First-principles data

hybrid DFT (HSE06) run on Magnéli phase O₁₃V₇ finished: volume per atom = 10.1 Å³/atom [observed: volume 9.93 Å³/atom (diffraction)]
DFT (r2SCAN) run on AgCaO₄P [Cmcm, #63] finished: volume per atom = 12.8 Å³/atom
DFT (r2SCAN) run on Au₄Ca₂Ga₃ [C2/m, #12] finished: volume per atom = 19.7 Å³/atom
DFT (r2SCAN) run on SiC₄H₈Br₄ [P2₁/m, #11] finished: volume per atom = 20.3 Å³/atom
r2SCANh run on chalcopyrite-type LiN₂P finished: volume per atom = 9.2 Å³/atom [observed: volume 9.31 Å³/atom (diffraction)]
r2SCAN+U run on Mg₃MnNi₃O₈ [C2/m, #12] finished: volume per atom = 9.7 Å³/atom
r2SCAN+rVV10 run on Cd5Te4Se [P3m1] finished: volume per atom = 33.3 Å³/atom
DFT (r2SCAN) run on ThRu2 [Fd-3m], no spin finished: volume per atom = 18.5 Å³/atom [observed: ThRu2 (Fd-3m): volume 18.67 Å³/atom (diffraction)]
r2SCAN+rVV10 run on BSe₂ [P2₁/c, #14] finished: volume per atom = 23.9 Å³/atom
DFT (r2SCAN) run on LiO₂Sc [I4₁/amd, #141] finished: volume per atom = 10.1 Å³/atom
DFT (r2SCAN) run on As₁₂O₂₀Ti [I23, #197] finished: volume per atom = 12.7 Å³/atom
DFT (r2SCAN) run on Heusler AlCo₂Nb finished: volume per atom = 13.1 Å³/atom
DFT (r2SCAN) run on GaNaP [P3̄m1, #164] finished: volume per atom = 24.2 Å³/atom
DFT (r2SCAN) run on GaSbO₄·H₂O [P1̄, #2] finished: volume per atom = 10.8 Å³/atom
DFT (r2SCAN) run on HfMo₂Nb₆ [C2/m, #12] finished: volume per atom = 17.8 Å³/atom
DFT (r2SCAN) run on antiperovskite CCo₃Sn finished: volume per atom = 11.2 Å³/atom
DFT (r2SCAN) run on CrN₂Y [Pnma, #62] finished: volume per atom = 11.5 Å³/atom
DFT (r2SCAN) run on BaO₆V₂ [C222, #21] finished: volume per atom = 15.8 Å³/atom
r2SCAN+U run on F₈K₂Ni₃ [P2₁/c, #14] finished: volume per atom = 14.0 Å³/atom
hybrid DFT (HSE06) run on LuO₃V [Pnma, #62] finished: volume per atom = 10.9 Å³/atom
DFT (r2SCAN) run on Ni₆Th₅ [Cmmm, #65] finished: volume per atom = 20.7 Å³/atom
DFT (r2SCAN) run on Cd₃Ga₂Te₆ [C2, #5] finished: volume per atom = 33.6 Å³/atom
DFT (r2SCAN) run on Au₃Ba₆In [Amm2, #38] finished: volume per atom = 38.9 Å³/atom
DFT (r2SCAN) run on CaGdO₂ [R3̄m, #166] finished: volume per atom = 14.1 Å³/atom
DFT (r2SCAN) run on Ru4Pt3 [I4/mmm] finished: volume per atom = 14.3 Å³/atom
r2SCAN+rVV10 run on AgCdCuSiTe₄ [I4̄, #82] finished: volume per atom = 29.2 Å³/atom
DFT (r2SCAN) run on Bi₂Cs₂Pd [Cmcm, #63] finished: volume per atom = 41.7 Å³/atom
DFT (r2SCAN) run on FeGa [R3̄m, #166] finished: volume per atom = 13.3 Å³/atom [observed: volume 13.33 Å³/atom (diffraction)]
DFT (r2SCAN) run on Cs₂Hg₃I₈ [Cm, #8] finished: volume per atom = 48.2 Å³/atom [observed: volume 45.23 Å³/atom (294 K, diffraction)]
DFT (r2SCAN) run on Tm5AsS4 [Immm] finished: volume per atom = 20.5 Å³/atom
hybrid DFT (HSE06) run on La3FeO6 [Cmc21] finished: volume per atom = 15.8 Å³/atom
DFT (r2SCAN) run on BaIO₂Sb [Cmcm, #63] finished: volume per atom = 24.9 Å³/atom